First-principles data

* ZrNiCuAl (space group P-3m1): BEEF-vdW E_form -0.48 eV/atom
* 2H-indium arsenide: hybrid DFT (HSE06) calculated bandgap energy 0.44 eV [measured: InAs (wurtzite, P63mc): band gap = 0.44 eV (nanostructure, 300 K, polarized photocurrent spectroscopy)]
* Sc4NSe3 (space group Cmmm): hybrid DFT (HSE06) calculated bandgap energy 0.00 eV
* ScPdIn (space group Cmcm): SCAN DOS near E_F (about ±0.2 eV) 0.448 states/eV per atom
* Ti4NiZn (space group P4/mmm): DFT-LDA DOS near E_F (about ±0.2 eV) 0.860 states/eV per atom
* Sn4S3O3 (space group Cm): rVV10 E_form -0.94 eV/atom
* Cs2LiYI6 (space group Fm-3m): DFT (PBEsol) atomic volume 41.0 Å^3/atom
* WRu2Ga (space group P4/mmm): hybrid DFT (HSE06) bulk elastic modulus 285 GPa
* AsOF (space group P-1), at 2 GPa: SevenNet-l3i5+D3(BJ) (machine-learned potential) (remark: without LO-TO splitting) top zone-centre optical mode 689 1/cm
* ZrCu2In (space group Fm-3m): DFT (PBEsol) elastic stiffness c44 78.79 GPa, VRH Poisson's ratio 0.316, isotropic aggregate V_P 4.890 km/s, polycrystalline transverse sound velocity 2.538 km/s, Debye temperature Θ_D from the average sound velocity 335.7 K
* Sn4SiGe5 (space group R3m): DFT (r2SCAN) a 4.248 angstrom, cell parameter along the c axis 52.39 angstrom, crystal density 5.268 g/cm3, mean nearest-neighbour (NN) spacing 2.538 angstrom, d_min(Ge–first shell) 2.402 angstrom, longest Ge bond length in the first coordination shell 2.622 angstrom
* Na2LiPO4 (space group I-42m): DFT (PBEsol) E_form -2.23 eV/atom